Calculated properties

With DFT (PBEsol), we obtain for monoclinic Al2Ga3P2Sb3 [#8] a volume of 25.0 Å³ per atom.
With SevenNet-l3i5+D3(BJ) (machine-learned potential), we obtain for trigonal Al3P2As [#156] (uniaxially strained by +1% along [0001]) a volume of 21.1 Å³ per atom.
Calculations on trigonal SiC [#156] with DFT-LDA yield a volume of 10.4 Å³ per atom. As measured, SiC (R3m) has a volume of 10.33 Å³/atom (diffraction).
Calculations on β-HgAg2I4 (+1.2% isotropic strain within the (001) plane) with DFT (PBEsol) yield a volume of 36.2 Å³ per atom. Measurements on unstrained HgAg2I4 (I-4) find a volume of 36.01 Å³/atom (diffraction).
With DFT (PBE), we obtain for monoclinic hafnium zirconium selenide (HfZrSe4) [#11] (uniaxially strained by -1% along [100]) a volume of 23.4 Å³ per atom.
With PET-OMat-S (machine-learned potential), we obtain for orthorhombic Ru3Ni intermetallic [#36] a volume of 13.1 Å³ per atom.
With DFT (PBE), we obtain for B2 AlNi a volume of 12.1 Å³ per atom. In experiments on AlNi (Pm-3m), the volume is 11.96 Å³/atom (diffraction).
Calculations on rock-salt LiBr [#225] with DFT (PBEsol) yield a volume of 19.8 Å³ per atom. Experimentally, it has a volume of 20.81 Å³/atom (diffraction).